DFT results

Task: estimate the DFT (r2SCAN) result for the Y4ZnC2Bi (11-20) surface in P-6m2 (3.6-Å-thick slab).
Answer: D(E) averaged from about 0.2 eV below to about 0.2 eV above EF 0.446 states/eV per atom

Q: What does MACE-MPA-0 (machine-learned potential) give for a neutral Au self-interstitial (Au(i)) in CaPd3Au in Imma (30-atom supercell, referenced to the pure elements) (remark: doubtful: the cell, or its vacuum, may be too small for this result)?
A: The energy of formation is 0.34 eV.

Q: What does OFR2 give for the CaHfO3 (0001) surface in R-3 (10.1-Å-thick slab)?
A: The calculated lowest direct bandgap is 3.616 eV.

Task: estimate the r2SCAN+rVV10 result for Ir2Co in C2/m.
Answer: calculated VBM–CBM gap 0.00 eV

Q: What does SCAN give for Ga at the Ge position (Ga(Ge)) in Ni2Ge in P6_3/mmc (substitution level 1/12) (remark: doubtful: it includes the strain energy of another functional's geometry)?
A: The energy of substitution is -0.19 eV.

Q: What does DFT (r2SCAN) give for a neutral missing Cr atom (v(Cr)) in CrGa3 in P4_2/mnm (32-atom supercell)?
A: The calculated HOMO-LUMO energy gap ΔEHL is 0.055 eV.

Task: estimate the MACE-MPA-0+D3(BJ) (machine-learned potential) result for GeO2 in Pnma.
Answer: mean atomic volume 12.4 Å^3/atom
Experiment gives GeO2 (P42/mnm) a volume of 9.23 Å³/atom (diffraction).

Task: estimate the DFT (PBEsol) result for a neutral H interstitial defect (H(i)) in La5Pb3S in P6_3/mcm (36-atom supercell).
Answer: D(E) averaged from about 0.4 eV below to about 0.4 eV above EF 0.747 states/eV per atom